Calculated properties

According to HSE, Y3AlO6 [Cmc21] has a net spin moment of 0.00 μB per atom.

At the r²SCAN level, NaCuV<sub>2</sub>O<sub>6</sub> [Immm, #71] shows a mean atomic volume of 9.6 A^3/atom.

According to HSE, Pb2SnF6 [Cm] has a calculated direct band gap of 4.28 eV.

At the GGA-PBEsol level, LiCaC<sub>2</sub>N [P1, #1] shows a density of 2.34 g/cm^3.

According to the RPA on the volume (on PBEsol's orbitals), RbCaBrCl<sub>2</sub> [P4mm, #99] has a V<sub>0</sub> (RPA) of 32.85 A^3/atom.

At the r²SCAN level, TiCoSi [P-62m, #189] shows a density of 5.81 g/cm^3, a decomposition energy ΔE<sub>d</sub> (compound minus competing phases) of 22 meV/atom, an atomization energy per atom of 5.43 eV atom⁻¹ and a density of states at the Fermi energy of 0.39 per eV per atom.

According to GGA-PBE, GdBO3 [P21/c] has a mean atomic volume of 10.2 A^3/atom. In the lab, GdBO3 (P63/mmc) shows a volume of 12.60 Å³/atom (diffraction).

At the HSE level, sodium metathioborate [R-3c, #167] shows a calculated direct band gap of 3.50 eV.

According to r2SCAN+rVV10, NaMnTe<sub>2</sub> [Pc, #7] has a largest site-resolved magnetic moment of 4.20 μB, a saturation magnetization of 0.00 T and an abs(P(E<sub>F</sub>)) of 0.0 %.

According to r²SCAN, copper(I) perrhenate [Cc, #9] has a mean atomic volume of 16.9 A^3/atom.

At the r²SCAN level, LiNiZnGa [F-43m] shows a formation energy from the elements of -0.33 eV atom⁻¹.

According to r2SCAN+rVV10, Pm<sub>2</sub>Ac<sub>2</sub>AsS<sub>2</sub>F<sub>2</sub> [R-3m, #166] has a formation energy from the elements of -2.74 eV atom⁻¹.